Computed values

Experiment gives Ga2AlN3 (alloy, P63mc) a band gap of 4.09 eV (film, photoluminescence peak). HSE06@PBE gives trigonal Ga2AlN3 in #156 (+0.75% biaxial strain in the (0001) plane) a theoretical band gap of 3.6 eV. vdW-DF-cx predicts that trigonal GeSc4Te7 in #164 has a mean electron mass of 0.63 m_e. r²SCAN gives rhombohedral Ti2Nb3N5 in #166 an energy of formation of -1.5 eV/atom. SevenNet-l3i5 (machine-learned potential) predicts that rhombohedral Ta5CN4 in #166 has a volume of 11 Å³/atom. rev-vdW-DF2 gives InB5N6 in P-62m a mean electron mass of 0.38 m_e. r²SCAN predicts that orthorhombic ordered Zn0.5Cd0.5CuF4 in #67 (remark: doubtful: it includes the strain energy of another functional's geometry) has an energy of formation of -2.1 eV/atom. PBE+D3(BJ) gives orthorhombic CdHgH3F in #38 a mean electron mass of 0.32 m_e. LDA gives zinc-blende Si0.5Ge0.5 in #216 (+1.6% biaxial strain in the (001) plane) a volume of 21 Å³/atom. PBE gives a two-dimensional crystal of Sn3Se4S2 (+2% uniaxial strain in its plane, at right angles to a shortest lattice vector) a hole mass (harmonic mean over directions) of 0.459 m_e, an energy relative to the unstrained cell of 2.855 meV/atom and a uniaxial stress, positive in tension of 1.081 N/m. PBE gives tetragonal Cd2MgWO6 in #87 (on the lattice of Sr2MgWO6) (remark: without LO-TO splitting) a top optical phonon of 758 cm-1. LDA gives orthorhombic Co2NiRh2CuAl6 in #25 a density of states within about 0.4 eV of the Fermi level of 0.363 states/eV per atom. As measured, TiO2 (P42/mnm) at ambient pressure has a volume of 10.39 Å³/atom (diffraction). PET-OMat-S (machine-learned potential) gives fluorite TiO2 in Fm-3m (at 6 GPa) a volume of 9 Å³/atom. LDA predicts that CuPt-ordered Ga0.5Al0.5As has a bulk modulus of 74 GPa. r²SCAN predicts that orthorhombic Pb3CdS4 in #47 (-1% biaxial strain in the (001) plane) has a theoretical smallest direct gap of 0.478 eV. HSE06@PBE gives rhombohedral LiInPCl in #160 a theoretical band gap of 1.6 eV. When unstrained PtSi (Pnma) is measured, the volume is 14.95 Å³/atom (diffraction). PET-OMAD-S (machine-learned potential) predicts that MnP-type platinum silicide (-1.6% uniaxial strain along [001]) has a volume of 15 Å³/atom. PBE predicts that monoclinic TiMo2NiSi4 in #6 has an energy of formation of -0.4 eV/atom. PET-MAD-S 1.6 (machine-learned potential) gives HfTa2NbC4 in R3m a volume of 11 Å³/atom. In the lab, SrZrO3 (Pnma) at ambient pressure shows a Poisson's ratio of 0.25. PBEsol gives cubic perovskite strontium zirconate (at 4.5 GPa) a Poisson's ratio (Hill average) of 0.270, a longitudinal speed of sound in a polycrystal of 7.604 km/s, a transverse speed of sound in a polycrystal of 4.270 km/s and an elastic Debye temperature of 590.8 K. TPSS gives orthorhombic Ta2Nb2VN5 in #44 a density of states within about 0.2 eV of the Fermi level of 0.407 states/eV per atom. PBE gives rhombohedral CuNbO3 in #167 (-2% uniaxial strain along [11-20]) a lattice constant a of 5.235 Å, a lattice constant c of 14.45 Å, a density of 6.042 g/cm³, a mean distance to the nearest neighbour of 1.990 Å, a shortest distance from O to its first shell of neighbours of 1.980 Å and a longest distance from O to its first shell of neighbours of 2.023 Å. PBEsol gives TaNbSb2O10 in Pm a mean electron mass of 0.44 m_e. LDA predicts that a two-dimensional crystal of PtTaVS6 has a net moment of 0.2 μB/atom. PBEsol predicts that cubic Ba2ZrRuO6 in #225 (at 1.5 GPa) (remark: doubtful: the average over energy may be far from the value at the Fermi level itself, and can even change the other way) has a spin polarisation near the Fermi level of -86.71 %. r²SCAN gives orthorhombic Pb3SnTi2O9 in #25 an energy of formation of -2.2 eV/atom. r2SCAN+D3(BJ) predicts that monoclinic ordered In0.875Ga0.125Te0.5Se0.5 in #6 (-1% uniaxial strain along [100]) has an energy relative to the unstrained cell of 0.567 meV/atom and a uniaxial stress, positive in tension of -0.551 GPa. PBE+D3(BJ) gives hexagonal V2TaMoS8 in #187 a net moment of 0.2 μB/atom. HSEsol gives monoclinic HfVTe4 in #10 a theoretical band gap of 0.0 eV. RPBE gives germanium (remark: doubtful) a density of states within about 0.4 eV of the Fermi level of 0.031 states/eV per atom. PBEsol predicts that tetragonal Si2CGe in #122 (-1.5% biaxial strain in the (100) plane) has a lattice constant c of 9.475 Å, a density of 3.994 g/cm³, a mean distance to the nearest neighbour of 2.033 Å, a shortest distance from Ge to its first shell of neighbours of 2.351 Å, a longest distance from Ge to its first shell of neighbours of 2.355 Å and a strain normal to the (100) plane of 1.120 %. PBE gives rhombohedral ordered Mg0.5Zn0.5Te in #166 a mean Fermi velocity of 4.354 10⁵ m/s. PBE+U predicts that orthorhombic Na3Li2NiO4 in #31 has a lattice constant a of 7.737 Å, a lattice constant b of 6.067 Å and a lattice constant c of 5.229 Å.